B3LYP predicts that GaV₄S₈ in F-43m, No. 216 has a local spin moment on V of 1.70 μB. In experiments on GaV4S8 (R3m), the ordered moment is 0.3 μB (for V, the larger of two sites' moments, at 1.5 K, by neutron diffraction, on a powder).

OFR2 predicts that Ru2VGe in Fm-3m has a local spin moment on V of 0.95 μB.